First-principles data

When cubic Mg2Ge is calculated with GGA-PBEsol, the P-wave velocity is 5.99 km s⁻¹, the transverse sound velocity v_t is 3.78 km s⁻¹ and the θ_D is 446 K. Experimentally, Mg2Ge (Fm-3m) has a Debye temperature of 363 K (300 K). When NdAlGe (No. 109) is calculated with r2SCAN+D3, the P-wave velocity is 5.22 km s⁻¹, the transverse sound velocity v_t is 3.16 km s⁻¹ and the θ_D is 370 K. We ran vdW-DF-cx on NbFeSb (No. 216) and found that its cell length a is 5.900 Å. Experiment gives NbFeSb (F-43m) a = 5.95 Å (half-Heusler). When half-Heusler MnNiSb is calculated with r2SCANh, the θ_D is 345 K. In experiments on it, the Debye temperature is 312 K (bulk value, inelastic neutron scattering). When CoTiO3 (R-3) is calculated with GGA-PBE, the cell length a is 5.063 Å and the length of lattice vector c is 13.997 Å. In the lab, CoTiO3 (R-3) shows a = 5.068, c = 13.922 Å (ilmenite). When Cs2Ba3(P2O7)2 (No. 19) is calculated with PBE0, the theoretical VBM–CBM gap is 7.27 eV. When cubic CoSe2 (No. 205) is calculated with PBE0, the net magnetization is 0.33 μB per atom. We ran r²SCAN on Na2WO4 (No. 227) and found that its V/N is 13.4 Å³ per atom. Experimentally, it has a volume of 13.59 Å³/atom (298 K, diffraction). We ran r2SCAN+D3 on SbSBr (No. 62) and found that its cell length a is 8.353 Å, its lattice constant b is 3.947 Å and its length of lattice vector c is 9.785 Å. Experimentally, it has a = 8.26, b = 3.97, c = 9.79 Å (diffraction, on the paper's own axes). We ran revPBE+D3 on AlB2-type ErSi2 and found that its ΔE_f is -0.62 eV per atom. We ran revPBE+D3 on MgAl2O4 spinel and found that its modulus of elasticity in shear (isotropic) is 97.1 GPa, its isotropic Young's modulus is 249 GPa, its effective isotropic Poisson ratio is 0.280, its elastic stiffness coefficient c11 is 260 GPa, its elastic stiffness coefficient c12 is 152 GPa and its elastic stiffness coefficient c13 is 152 GPa. When MgAl2O4 (Fd-3m) is measured, the shear modulus is 108.2 GPa (300 K), the Young's modulus is 260 GPa (spinel, 298 K), the Poisson's ratio is 0.26 (spinel, ceramic, Raytran spinel), the C11 is 282.9 GPa (spinel, single crystal, MHz ultrasonics) and the C12 is 155.4 GPa (spinel, single crystal, MHz ultrasonics). When YAG (Y3Al5O12) (Ia-3d) is calculated with GGA-PBE (remark: the highest of several), the ν_LO(Γ) is 818 cm-1. We ran HSE06+D3 on CeRhIn5 (No. 123) and found that its ΔE_f is -0.66 eV per atom. We ran revTPSS on Cr3Si (Pm-3n) and found that its Cr spin magnetic moment m_s is 0.00 Bohr magnetons. When Td-WTe2 is calculated with BLYP (remark: it relaxed far from the starting structure), the V/N is 56.1 Å³ per atom. When monoclinic GeP (geometry: r2SCAN-rVV10) is calculated with G0W0 from r2SCAN, the theoretical E_g^dir is 1.41 eV. Measurements on it find a band gap of 0.9 eV.